HSE06 predicts that SrLa3Co2Ti2O12 in C222 has a computed band gap of 0.00 eV.
GW (G₀W₀@r2SCAN) predicts that LaZnPO in P4/nmm has a computed band gap of 1.67 eV. Measurements on it find a band gap of 1.5 eV (approximate).
r2SCAN gives Ba4CeZr3O12 in Im-3m a computed band gap of 2.71 eV.
HSE06 gives TlAcTe2 in R-3m a computed band gap of 1.71 eV.
r2SCAN gives Ca2CuAu2 in Immm a computed band gap of 0.00 eV.
HSE06 gives CdZn4Se5 in P3m1 a computed band gap of 1.84 eV. In the lab, Cd0.2Zn0.8Se (alloy, zincblende, F-43m) shows a band gap of 2.37 eV (film, 300 K, spectroscopic ellipsometry).
HSE06 gives ZnMnTiS4 in Imma a computed band gap of 0.00 eV.
HSE06 predicts that Ca3MnSc3Se8 in R-3m has a computed band gap of 0.00 eV.